Task: estimate the r²SCAN result for the Th-Mn-Ni compound ThMnNi4 [No. 216].
Answer: crystallographic density Dx 10.15 g/cm^3, cohesive energy (E_coh) 4.96 eV per atom and D(EF) 0.373 per eV per atom

Q: What does r²SCAN give for Pa3Ir3Sb4 (protactinium iridium antimonide) [No. 220]?
A: The crystallographic density Dx is 13.00 g/cm^3, the E_hull (compound itself excluded from the hull) is -168 meV per atom and the cohesive energy (E_coh) is 5.97 eV per atom.

Q: What does GGA-PBE give for Mg2PtSi [P63/mmc]?
A: The atomic volume is 17.8 Å3/atom.
In experiments on it, the volume is 16.73 Å³/atom (diffraction).

Task: estimate the GGA-PBE result for BaHfO5Si [No. 15].
Answer: atomic volume 14.6 Å3/atom

Q: What does HSE06+D3 give for TlNiCl3 (thallium nickel chloride) [No. 221]?
A: The E_form is -1.23 eV per atom.

Task: estimate the r²SCAN result for LiTlGe2O6 [P-31c].
Answer: atomic volume 10.3 Å3/atom

Task: estimate the r²SCAN+rVV10 result for Al3PS3 [No. 7].
Answer: net spin moment 0.00 μ_B/atom

Task: estimate the r²SCAN+rVV10 result for Hf3Zr2Sb3 (hafnium zirconium antimonide) [No. 193].
Answer: E_form -0.61 eV per atom

Task: estimate the r²SCAN result for NaBe2(BO3)F2 [P21].
Answer: E_form -2.98 eV per atom

Task: estimate the r²SCAN+rVV10 result for La2YWN5 (lanthanum yttrium tungsten nitride) [No. 69].
Answer: atomic volume 14.9 Å3/atom

Q: What does GGA-PBE give for NaCr3O6 (sodium chromium oxide) [No. 15]?
A: The crystallographic density Dx is 3.83 g/cm^3, the E_hull (compound itself excluded from the hull) is 59 meV per atom and the cohesive energy (E_coh) is 5.12 eV per atom.

Q: What does r²SCAN give for GdLuAsS [R3m]?
A: The net spin moment is 0.00 μ_B/atom.